First-principles data

## SrCu₂SiTe₄ [I222]
WC results
ΔH_f: -0.35 eV/atom

## InGa4P4Sb [Imm2], -1% biaxial strain in the (001) plane
r2SCAN meta-GGA results
mean atomic volume: 22.5 A^3/atom

## titanium trisulfide [P2₁/m], +3% shear strain between [010] and [001]
rev-vdW-DF2 results
remark: doubtful: the gap is so narrow that the bands may be inverted
hole effective mass (harmonic mean over directions): 0.700 m_e
expt.: unstrained TiS3 (P21/m): hole mass = 0.95 m_e (along b, nano-ARPES)

## intermetallic VAl₂Fe [Cccm]
SevenNet-0 (machine-learned potential) results
remark: doubtful: it relaxed to a cell whose proportions differ from the given one's by over 8%
isotropic shear modulus μ (Hill approximation): 40.19 GPa
VRH Young's modulus: 110.7 GPa
highest phonon frequency at q = 0 for the cell used in the calculation: 393.3 cm-1
total energy with respect to the I4/mmm-ordered phase: 12.43 meV/atom
ν (Hill average): 0.377
polycrystalline P-wave velocity: 6.396 km s⁻¹